* cerium ruthenium phosphide CeRu2P2 (I4/mmm, No. 139): SevenNet-l3i5 (machine-learned potential) volume 16.2 Å³ per atom
* niobium gallium antimonide Nb4GaSb2 (I4/mcm, No. 140): PET-OMat-S (machine-learned potential) volume 19.8 Å³ per atom
* Br2CdCl2Rb2 (I4/mmm, No. 139): DFT (PBEsol) volume 32.4 Å³ per atom
* titanium molybdenum nitride TiMoN (P4/nmm, No. 129): DFT (r2SCAN) volume 11.8 Å³ per atom
* Pd4Ni2Ge2Si (Amm2): DFT (PBEsol) volume 13.4 Å³ per atom
* ordered Ba2As0.5P0.5 (P4/mmm, No. 123): DFT (r2SCAN) volume 39.0 Å³ per atom
* Ga4O8Si (C2/m, No. 12): r2SCAN+D4 volume 10.4 Å³ per atom
* Ag3Pd5 (Imm2): DFT (PBEsol) volume 15.3 Å³ per atom
* Ti2Sn3S4Se6 (Cm): r2SCAN+D3(BJ) volume 23.5 Å³ per atom
* scandium zirconium iron germanide ScZrFeGe2 (C2/m, No. 12): r2SCAN+rVV10 volume 16.7 Å³ per atom
* Lu6O12Te (R-3, No. 148): MACE-MPA-0+D3(BJ) (machine-learned potential) volume 12.6 Å³ per atom
* HfTa2Te6 (C2/m): r2SCAN+D3(BJ) volume 28.1 Å³ per atom
* MgAl3Sc2Cd2 intermetallic (Immm, No. 71): PET-OMAD-S (machine-learned potential) volume 19.0 Å³ per atom
* Be6Mn8O24SSeSi6 (P23, No. 195): DFT (r2SCAN) (remark: not the ground state) volume 12.4 Å³ per atom
* MgYCo4 intermetallic (F-43m, No. 216): DFT (r2SCAN) volume 14.4 Å³ per atom
* PS4V (C2/m, No. 12): rVV10 volume 20.3 Å³ per atom
* Ag2SeO4 (Fddd): DFT (r2SCAN) volume 14.7 Å³ per atom [experiment: volume 14.60 Å³/atom (diffraction)]
* In3CuAl3Ge2 (P-62m): hybrid DFT (HSE06) volume 19.5 Å³ per atom
* LiLaAu2Zn2 intermetallic (C2/m, No. 12): SevenNet-l3i5 (machine-learned potential) volume 20.4 Å³ per atom
* bismuth indium gallium selenide Bi2In2Ga2Se9 (C2/m, No. 12): PET-OMat-S+D3(BJ) (machine-learned potential) volume 24.9 Å³ per atom
* Cr3W2 (C2/m): DFT (r2SCAN) volume 13.3 Å³ per atom
* iron palladium boride Fe2PdB2 (P4/mbm, No. 127): rMS-RPBEl volume 9.6 Å³ per atom
* S3Se2Te3Zr4 (Cm, No. 8): rVV10 volume 27.8 Å³ per atom
* TaPt2Pd intermetallic (Pmmn, No. 59): PET-OMAD-S (machine-learned potential) volume 15.2 Å³ per atom
* hafnium niobium indium carbide HfNbInC (P-3m1, No. 164): DFT (PBEsol) volume 16.3 Å³ per atom
* titanium nickel germanide TiNi6Ge6 (P6/mmm, No. 191): DFT (PBEsol) volume 12.8 Å³ per atom
* lithium niobium selenide LiNbSe3 (R-3, No. 148): DFT (r2SCAN) volume 22.7 Å³ per atom
* Al2In2Se3Te (Pm, No. 6): r2SCAN+D3(BJ) volume 28.6 Å³ per atom
* palladium selenide Pd3Se4 (C2/m, No. 12): SG4 volume 18.7 Å³ per atom
* lanthanum sulfide LaS2 (Immm, No. 71): DFT (PBEsol) volume 25.4 Å³ per atom [experiment: LaS2 (Pnma): volume 22.93 Å³/atom (diffraction)]
* hafnium tantalum tin selenide HfTaSnSe6 (Cm, No. 8): rVV10 volume 25.7 Å³ per atom
* Mn2AlB2 MAB phase (Cmmm): DFT (PBEsol) volume 8.9 Å³ per atom [experiment: volume 9.35 Å³/atom (diffraction)]